Calculated properties

Ga6AlAs7 (gallium aluminum arsenide) in #119, Hg incorporated on the Ga sublattice (site 3 of 3), with 8.33% mercury; r²SCAN; lattice parameter a: 4.007 angstrom; lattice parameter c: 40.29 angstrom; average bond length at the dopant site (4 nearest neighbors): 2.607 angstrom; per-atom volume change ΔV/V0: 1.451 %
Sr2Cu2ZnO2S2 in #139; r²SCAN; lattice parameter a: 3.990 angstrom; lattice parameter c: 17.77 angstrom [experimental value: a = 4.008, c = 17.72 Å (powder X-ray diffraction)]
CaLaCuSSe2 in #63, Bi incorporated on the Ca sublattice, 1-in-6 replacement; r²SCAN; lattice parameter a: 4.078 angstrom; lattice constant b: 13.01 angstrom; lattice parameter c: 10.95 angstrom; average bond length at the dopant site (6 nearest neighbors): 3.011 angstrom; per-atom volume change ΔV/V0: 0.805 %
Zr5N5O2 in #12; r²SCAN; lattice parameter a: 10.51 angstrom; lattice constant b: 3.096 angstrom; lattice parameter c: 9.178 angstrom
Zr-Ti-Fe compound ZrTi2Fe3 in #123; r²SCAN; lattice parameter a: 3.007 angstrom; lattice parameter c: 9.076 angstrom
LaLuO3 in Pnma, Hf substituting for La, 1 in 8; r²SCAN; lattice parameter a: 5.981 angstrom; lattice constant b: 8.315 angstrom; lattice parameter c: 5.793 angstrom; average bond length at the dopant site (8 nearest neighbors): 2.437 angstrom; per-atom volume change ΔV/V0: -1.605 %
Y8SiTe3Se3 in #166; r²SCAN; lattice parameter a: 8.311 angstrom; lattice parameter c: 20.97 angstrom
Ir2RhNiAl4 in P4mm; r²SCAN; lattice parameter a: 2.972 angstrom; lattice parameter c: 11.74 angstrom